Q: What does PBEsol give for HfNb3Si2C6 (space group P3m1, trigonal) (fixed HfTi3Si2C6 cell)?
A: The wavenumber of the lowest-lying optical phonon at the Brillouin zone centre (negative if imaginary) is 40.77 cm⁻¹.

Q: What does PBEsol give for AgTlSSe (space group I2_12_12_1, orthorhombic)?
A: The incompressibility is 53 GPa.

Q: What does PBEsol give for Sr2SnO3Se (space group Ama2, orthorhombic)?
A: The electron effective mass is 0.33 m0.

Q: What does PBEsol give for ordered AlSb0.5As0.5 (space group P4/mmm, tetragonal) (-1.2% [110] uniaxial strain) (remark: doubtful)?
A: The mean magnitude of the group velocity on the Fermi surface is 6.268 10⁵ m/s.

Q: What does r2SCAN give for Cu2SnS3 (space group Imm2, orthorhombic) (at 3 GPa)?
A: The lattice parameter along the a axis is 3.831 Å, the b-axis lattice constant is 11.35 Å, the unit-cell parameter c is 5.313 Å, the ρ is 4.914 g/cm³, the mean nearest-neighbour distance is 2.288 Å and the d_min(Cu–first shell) is 2.261 Å.
In the lab, Cu2SnS3 (cubic, F-43m) at ambient pressure shows a density of 4.69 g/cm³ (X-ray density).

Task: estimate the PET-OMat-S (machine-learned potential) result for GdSc3In2N6 (space group P3m1, trigonal).
Answer: incompressibility 172 GPa

Q: What does PBEsol give for ordered Cd0.75Zn0.25S0.75Se0.25 (space group P3m1, trigonal)?
A: The mean atomic volume is 24.1 Å3/atom.

Task: estimate the r2SCAN result for ordered Ti0.5Hf0.5C (space group R-3m, rhombohedral) (fixed TiVC2 cell).
Answer: density of states within about 0.2 eV of the Fermi energy 0.120 states/eV per atom, Drude plasma energy ħω_p averaged over directions 3.857 eV, unscreened plasma energy in the basal plane 3.801 eV, c-axis Drude plasma frequency 3.967 eV, orientation-averaged ρλ product 25.01 10⁻¹⁶ Ω m² and resistivity–mean free path product in the basal plane 26.33 10⁻¹⁶ Ω m²

Task: estimate the DD-r2SCANH result for HgTe (space group P3221).
Answer: calculated minimum vertical band gap 1.511 eV
Measurements on HgTe (zincblende, F-43m) find a band gap of 0.0 eV (298 K, zero-gap, direct).

Q: What does PBEsol give for NbAl (space group C2/m, monoclinic)?
A: The mean atomic volume is 16.4 Å3/atom.

Task: estimate the DD-RSH-CAM result for 3R-ZnIn2S4 (+1% isotropic strain within the (0001) plane).
Answer: calculated minimum vertical band gap 1.509 eV
As measured, unstrained ZnIn2S4 (R3m) has a band gap of 2.86 eV (single crystal, optical absorption at room temperature).

Q: What does PBEsol give for Ba2HfSe4 (space group I4/mmm) (remark: doubtful)?
A: The electron effective mass is 0.19 m0.